DFT results

| formula | space group | case | method | remark | result | lab value |
|---|---|---|---|---|---|---|
| FeCoNi2 | Pmmm | (110) face, 4.0 Å film | PW91 | - | net magnetic moment 1.5 μB per atom | - |
| orthorhombic GeS | - | 2D form, 1 layer | HSE06@PBE | - | electron affinity 3.0 eV | GeS (Pnma): electron affinity = 4.11 eV (photoemission ionisation energy minus band gap) |
| IrCo2 | Immm | - | DFT-PBEsol | doubtful | formation energy 0.1 eV per atom | - |
| CaCdZn2Br8 | P-1 | - | PET-OMAD-S+D3(BJ) (machine-learned potential) | - | formation energy -1.4 eV per atom | - |
| HgAl2S4 | P-42m | - | DFT-PBE | - | lattice constant a 5.250 Å; lattice constant c 5.902 Å | - |
| MgCd2Zn2S5 | R3m | - | DFT (r2SCAN) | - | lattice constant a 3.974 Å; lattice constant c 49.23 Å | - |
| alpha-Ta | - | - | PET-OMAD-S (machine-learned potential) | - | bulk modulus 177 GPa | bulk modulus = 205.7 GPa (isothermal, piston-cylinder compression) |
| β-HgS | F-43m | (110) surface, 12.5 Å film | DFT-PBEsol | - | surface energy 0.2 J/m² | - |
| Li4WO4 | I4/m | (101) face, 11.6 Å film | DFT-PBE | - | work function 2.8 eV | - |
| Na2ZrSe3 | P-1 | - | DFT-PBEsol | doubtful | hole mass (harmonic mean over directions) 0.835 m_e | - |
| Sn2SiGe3 | P3m1 | (11-20) face, 4.2 Å film, hydrogen-capped | MACE-MPA-0 (machine-learned potential) | - | surface energy relative to the bulk and H2 molecules 0.225 J/m² | - |
| Li2TaNbO6 | R3 | titanium replacing niobium, 1 in 4 | DFT-PBEsol | - | lattice constant a 5.182 Å; lattice constant c 14.16 Å; mean distance from the doped site to its 6 nearest neighbours 1.977 Å; change in volume per atom -0.885 % | - |